With r2SCAN+rVV10, we obtain for tantalum at the molybdenum position (Ta<sub>Mo</sub>) in Mo1 Ni7 (#225) (sublattice concentration 1/4) an electronic DOS in a window of about ±0.4 eV centered on the Fermi energy of 1.058 states/eV per atom, a near-E<sub>F</sub> spin polarization of -35.28 %, a net spin magnetic moment per cell of 7.83 μB and a largest local magnetic moment (spin contribution) of 0.948 μB.

Calculations on Al8 Rh1 (#139) with WC yield an electronic DOS in a window of about ±0.2 eV centered on the Fermi energy of 0.476 states/eV per atom.

With r2SCAN, we obtain for a neutral missing gallium atom (v<sub>Ga</sub>) (site 1 of 3) in a sheet of Ga3 In1 Se4 (supercell of 32 atoms) a z<sub>max</sub> − z<sub>min</sub> of the atomic positions of 5.075 Å, an average outward relaxation of the first-neighbor shell around the defect of -0.553 Å and a maximum displacement of a host atom from its unrelaxed position of 1.192 Å.

Calculations on the (100) face of rubidium bisulfide (RbHS) (#63) (4.9 Å slab) with MS1 (remark: doubtful: it includes the strain energy of another functional's geometry) yield a surface energy per unit area of 0.1 J m-2.

With PBEsol, we obtain for tellurium at the arsenic position (Te<sub>As</sub>) (next to 1 Al and 3 Ga) in Al3 As8 Ga5 (#115) (sublattice concentration 1/32) (remark: doubtful) a substitution energy of 0.7 eV.

Calculations on indium at the magnesium position (In<sub>Mg</sub>) (site 2 of 4) in Mg7 O8 Zn1 (#166) (14.3% In substitution) with r2SCAN (remark: doubtful) yield a net spin magnetic moment per cell of 0.220 μB and a largest local magnetic moment (spin contribution) of 0.066 μB.

With LDA+U, we obtain for Al1 Cu1 F6 (#148) (remark: doubtful) a m<sub>e</sub>* of 5.02 m₀.

With PBEsol, we obtain for tantalum at the niobium position (Ta<sub>Nb</sub>) in Nb1 Pd2 Pt5 (#139) (sublattice concentration 1/5) an electronic DOS in a window of about ±0.4 eV centered on the Fermi energy of 0.855 states/eV per atom.

Calculations on a neutral Ga interstitial in Y10Ga3Sb3 (P-62m) (32-atom cell) with r2SCAN yield a maximum displacement of a host atom from its unrelaxed position of 0.188 Å.

Calculations on the (010) face of In3 Se4 (#12) (9.9 Å slab) with HSE06 (remark: doubtful: a missing or small moment may come from starting with too little spin, or none) yield a calculated energy gap of 0.0 eV. Experimentally, In3 Se4 (phase not stated) has an optical gap of 0.55 eV (approximate, self-doped n-type).

Calculations on the (11-20) face of Ag1 C2 Ga1 V4 (#187) (5.8 Å slab) with HSE12 (remark: doubtful) yield a calculated energy gap of 0.3 eV.

With PBEsol, we obtain for the (101) face of Mo5 Nb1 W4 (#123) (9.3 Å slab) a work function of 4.0 eV.

With DD-RSH-CAM, we obtain for zirconium at the indium position (Zr<sub>In</sub>) in tetragonal silver indium disulfide (25% Zr substitution) (remark: doubtful: the moment doesn't fit the electron count, so bands are partly filled on this k-mesh) a calculated widest DOS gap near the Fermi level E<sub>F</sub> of 1.911 eV, a calculated ε(lowest unoccupied) − ε(highest occupied) of 0.000 eV, a net spin magnetic moment per cell of 0.750 μB and a largest local magnetic moment (spin contribution) of 0.349 μB. Experimentally, undoped AgInS2 (I-42d) has a band gap of 1.87 eV (300 K).

Calculations on zinc at the aluminum position (Zn<sub>Al</sub>) (site 3 of 3) in Al3 As4 B3 Sb2 (#156) (16.7% Zn substitution) with r2SCAN (remark: doubtful) yield a net spin magnetic moment per cell of 0.291 μB and a largest local magnetic moment (spin contribution) of 0.047 μB.

With PBEsol+D3, we obtain for a neutral missing oxygen atom (v<sub>O</sub>) (site 3 of 3) in Ba1 Ge1 O4 Sr1 (#11) (28-atom cell, μ<sub>i</sub> = μ<sub>i</sub>(pure element)) (remark: doubtful: it includes the strain energy of another functional's geometry) a formation enthalpy of 4.1 eV.

Calculations on B2 rhodium aluminide with PBEsol yield a B<sub>0</sub> of 213 GPa.